DFT results

Formula & Symmetry & Case & Functional & Remark & Result & measured \\
\hline
MgHfSi$_{2}$O$_{7}$ & No. 5 & - & HSE06@PBE & - & theoretical smallest direct gap 6.636 eV & - \\
HfZrTi2S8 & Pm & -3.6% biaxial strain in the (001) plane, other dimensions held & GFN1-xTB (tight binding) & doubtful: it relaxed to a cell whose proportions differ from the given one's by over 8% & orientationally averaged effective hole mass (harmonic average) 0.691 m₀; E$_{strained}$ − E$_{unstrained}$ 26.84 meV/atom; average in-plane stress (σ$_{xx}$ + σ$_{yy}$)/2 (tensile > 0) -6.973 GPa & - \\
Zr$_{3}$GeO$_{8}$ & No. 38 & - & SevenNet-l3i5 (machine-learned potential) & without LO-TO splitting & ω$_{max}$(Γ) 779 cm-1 & - \\
ordered ZnS$_{0.5}$Te$_{0.5}$ & No. 160 & - & HSE & - & theoretical E$_{gap}$ 1.25 eV & ZnS0.5Te0.5 (alloy): band gap = 2.36 eV \\
CuInSn & I4mm & at 1 GPa & PET-OMat-S (machine-learned potential) & - & mean atomic volume 20.9 Å³/atom & - \\
In4AlP5 & R3m & - & DFT-LDA & - & E$_{form}$ -0.27 eV per atom & - \\
Zn3InAlO6 & R3m & +0.5% biaxial strain in the (0001) plane & r²SCAN & - & E$_{strained}$ − E$_{unstrained}$ 0.439 meV/atom; average in-plane stress (σ$_{xx}$ + σ$_{yy}$)/2 (tensile > 0) 1.361 GPa & - \\
titanium & No. 229 & at 2 GPa & optB88-vdW & - & D(E) averaged from about 0.2 eV below to about 0.2 eV above E$_{F}$ 2.155 states/eV per atom; average v$_{F}$ 3.090 10⁵ m/s; enthalpy relative to the P6/mmm phase 110.5 meV/atom & - \\
ordered In$_{0.2}$Al$_{0.8}$P & No. 160 & -3% uniaxial deformation along [0001], cell otherwise fixed & GGA-PBE & - & mean nearest-neighbour (NN) spacing 2.359 Å; smallest first-neighbour distance of aluminum 2.326 Å; longest Al bond length in the first coordination shell 2.392 Å & - \\
KLaZr$_{2}$O$_{6}$ & No. 38 & - & GGA-PBEsol & - & density ρ 5.409 g/cm3; mean nearest-neighbour (NN) spacing 2.178 Å; unit-cell edge length a 8.301 Å; b-axis length 5.787 Å; unit-cell parameter c 5.834 Å; average La-site bond length (first coordination sphere) 2.510 Å & - \\
Fe3Co3S8 & R-3m & +3% biaxial strain in the (0001) plane, other dimensions held & GGA-PBE & doubtful & D(E) averaged from about 0.4 eV below to about 0.4 eV above E$_{F}$ 0.915 states/eV per atom; spin polarisation in the vicinity of the Fermi level -22.18 %; highest spin moment of any atom 1.766 μ_B; E$_{strained}$ − E$_{unstrained}$ 18.27 meV/atom; average in-plane stress (σ$_{xx}$ + σ$_{yy}$)/2 (tensile > 0) 6.183 GPa & - \\
perovskite-type rubidium niobate & No. 38 & - & PBE0 & - & theoretical smallest direct gap 5.106 eV & - \\
antifluorite lithium sulphide & - & (001) biaxial strain, ε = +1% & MS2 & - & E$_{strained}$ − E$_{unstrained}$ 0.697 meV/atom; average in-plane stress (σ$_{xx}$ + σ$_{yy}$)/2 (tensile > 0) 1.001 GPa & - \\
TiSi$_{2}$O$_{6}$ & No. 21 & lattice parameters set to SnSi$_{2}$O$_{6}$ values & r²SCAN & - & theoretical smallest direct gap 4.589 eV & - \\
GeSiCSn & No. 25 & - & GGA-PBEsol & - & D(E) averaged from about 0.2 eV below to about 0.2 eV above E$_{F}$ 0.288 states/eV per atom; average v$_{F}$ 8.125 10⁵ m/s & - \\
Mg$_{2}$MnSe$_{3}$ & No. 12 & (100) biaxial strain, ε = +2% & DFT-LDA & - & magnetic moment per atom 0.00 μB per atom & - \\
CdZnSSe & No. 156 & at 1 GPa & PET-OMAD-S (machine-learned potential) & - & mean atomic volume 23.1 Å³/atom & - \\
ordered Hf$_{0.5}$Zr$_{0.5}$O$_{2}$ & No. 115 & (001) biaxial strain, ε = -2% & GGA-PBEsol & - & out-of-plane strain normal to (001) 0.961 % & - \\
CuMnSb & No. 119 & +2% uniaxial deformation along [110], cell otherwise fixed & GGA-PBE & - & mean nearest-neighbour (NN) spacing 2.656 Å; smallest first-neighbour distance of antimony 2.656 Å; longest Sb bond length in the first coordination shell 2.656 Å & - \\
strontium hafnate & No. 99 & at 10 GPa & GGA-PBE & - & theoretical smallest direct gap 3.994 eV & SrHfO3 (Pnma): band gap = 6.1 eV (film, spectroscopic ellipsometry) \\
zinc-blende scandium mononitride & No. 216 & - & GGA-PBEsol & without LO-TO splitting & ω$_{max}$(Γ) 502 cm-1 & ScN (Fm-3m): highest zone-centre phonon = 340.7 cm⁻¹ (film, spectroscopic ellipsometry) \\
LiBGeO$_{4}$ & No. 82 & [110]–[001] shear strain: +1.5% & GGA-PBE & - & E$_{strained}$ − E$_{unstrained}$ 0.535 meV/atom; shear stress 1.109 GPa & - \\
cubic barium titanium oxide & No. 221 & +2.4% equibiaxial strain in (110), other strain components zero & GGA-PBE & - & mean nearest-neighbour (NN) spacing 2.199 Å; smallest first-neighbour distance of barium 2.840 Å; longest Ba bond length in the first coordination shell 2.908 Å & - \\
tin ditelluride & No. 227 & - & DFT-LDA & - & density ρ 6.998 g/cm3; mean nearest-neighbour (NN) spacing 2.959 Å; unit-cell edge length a 11.24 Å; mean Te-site bond distance (CN = 3) 2.959 Å & - \\